Formula & Space group & System & expt. & Functional & Result \\
\hline
ordered W$_{0.25}$Mo$_{0.75}$N & P2/m, No. 10 & uniaxially strained by +3% along [010] & - & DFT (LDA) & DOS near E$_F$ (about ±0.2 eV) 0.444 states/eV per atom \\
double perovskite Cs$_2$NaYCl$_6$ & - & - & - & PET-MAD-S 1.6 (machine-learned potential) & arithmetic mean of the Voigt and Reuss shear moduli 12.58 GPa; Young's modulus E in the Hill approximation 31.42 GPa; c$_{11}$ 43.06 GPa; c$_{12}$ 9.76 GPa; c$_{44}$ 10.41 GPa; Poisson's ratio (Hill) 0.249 \\
CoNi$_3$O$_4$ & P2/m, No. 10 & +1.5% strain along [100], no Poisson relaxation & - & DFT-PBEsol & calculated VBM–CBM gap 0.00 eV \\
Zr$_4$Mo$_5$Fe$_3$ & C2/m, No. 12 & uniaxially strained by +2% along [010] & - & PW91 & DOS near E$_F$ (about ±0.4 eV) 1.040 states/eV per atom \\
BiSb$_3$Te$_6$ & R3m, No. 160 & uniaxially strained by -1% along [1$\bar{1}$00] & - & SevenNet-l3i5+D3(BJ) (machine-learned potential) & average volume per atom 31.8 Å3/atom \\
ordered Sn$_{0.25}$Ge$_{0.5}$Si$_{0.25}$O$_2$ & C2, No. 5 & -1.5% equibiaxial strain in (100) & - & DFT-PBEsol & cell length a 7.100 Å; b-axis length 6.908 Å; unit-cell parameter c 7.309 Å; density 3.892 g cm⁻³; mean nearest-neighbor separation 1.719 Å; minimum first-shell distance around Ge 1.744 Å \\
EuTiO$_3$ & Pm$\bar{3}$m, No. 221 & pressurized to 12 GPa & - & DFT-PBE & maximum local spin moment 6.858 Bohr magnetons \\
Cs$_2$SnF$_6$ & Fm$\bar{3}$m, No. 225 & - & - & BLYP & average electron effective mass 0.73 mₑ \\
AlBNP & P3m1, No. 156 & - & - & DFT-PBEsol & average volume per atom 11.4 Å3/atom \\
Ge$_2$SiC & Pmm2, No. 25 & - & - & PET-MAD-S 1.6 (machine-learned potential) & average volume per atom 16.7 Å3/atom \\
ordered RuGe$_{0.25}$Si$_{0.75}$ & R3, No. 146 & - & - & MACE-MPA-0 (machine-learned potential) & B$_0$ 171 GPa \\
PtCu$_5$ & P4/mmm, No. 123 & cell parameters taken from NiCu$_5$ & - & DFT-PBEsol & mean nearest-neighbor separation 2.460 Å; average distance from the Pt site to its 12 nearest neighbors 2.573 Å \\
Al$_3$PAs$_2$ & Imm2, No. 44 & - & - & PBE0@PBE & calculated min. direct gap 2.937 eV \\
ordered In$_{0.5}$Ga$_{0.5}$ & R$\bar{3}$m, No. 166 & - & - & DFT-PBEsol & formation energy from the elements 0.06 eV per atom \\
CuBiO$_2$ & P4mm, No. 99 & - & - & MACE-MPA-0 (machine-learned potential) & c$_{44}$ 8.78 GPa \\
Cs$_2$Zn$_3$N$_2$Te & P6/mmm, No. 191 & - & - & HSE06@PBE & calculated min. direct gap 0.979 eV \\
enargite-type Cu$_3$PSe$_4$ & - & -0.5% equibiaxial strain in (100) & unstrained Cu3PSe4 (Pmn21): band gap = 1.35 eV (optical band gap) & HSEsol & calculated min. direct gap 1.090 eV \\
PdNi$_3$GeSi$_3$ & Pm, No. 6 & (100)-plane biaxial strain: -2.25%, cell clamped out of plane & - & DFT-PBE & DOS near E$_F$ (about ±0.2 eV) 0.278 states/eV per atom; energy relative to the unstrained structure 14.89 meV atom⁻¹; average in-plane stress (tensile positive) -8.407 GPa \\
Hg4SSeTe2 & P-42m & at the lattice parameters of Cd4SSeTe2 & - & DFT (LDA) & calculated VBM–CBM gap 0.00 eV \\
Cu2AgSn & Fm-3m & - & - & PET-OMat-S (machine-learned potential) & B$_0$ 98 GPa \\
Rb$_2$Mg$_8$YLuSb$_8$ & C2/m, No. 12 & -2% equibiaxial strain in (001) & - & DFT-PBEsol & energy relative to the unstrained structure 5.775 meV atom⁻¹; average in-plane stress (tensile positive) -1.630 GPa \\
CoB & Pnma & - & volume = 7.86 Å³/atom (diffraction) & DFT-PBE & average volume per atom 7.8 Å3/atom \\
Co4N & Pm-3m & - & - & PET-OMat-S (machine-learned potential) & polycrystalline longitudinal elastic wave velocity v$_l$ 6.544 km/s; transverse acoustic velocity v$_T$ in polycrystalline form 3.511 km/s; elastic-constant Debye temperature T$_D$ 536.7 K \\
EuPbSeTe & R3m, No. 160 & +0.75% equibiaxial strain in (0001) & - & DFT-PBEsol & calculated VBM–CBM gap 0.00 eV \\